First-principles data

Experimentally, unstrained NiTi (P21/m) has a volume of 13.69 Å³/atom (diffraction).
Q: What does r2SCAN give for B19′ NiTi (+2% uniaxial strain parallel to [100])?
A: The cell volume per atom is 13.6 Å^3/atom.

Task: estimate the r2SCAN result for Ag2AsS3 (Imm2) (under biaxial strain of -1.5% in the (100) plane).
Answer: cell volume per atom 21.9 Å^3/atom

Q: What does HSE06 give for Ca3Nb2O8 (R-3m)?
A: The cell volume per atom is 14.5 Å^3/atom.

Task: estimate the HSE06 result for NaO8 (F222) (remark: doubtful: it relaxed to a cell whose proportions differ from the given one's by over 8%).
Answer: cell volume per atom 13.0 Å^3/atom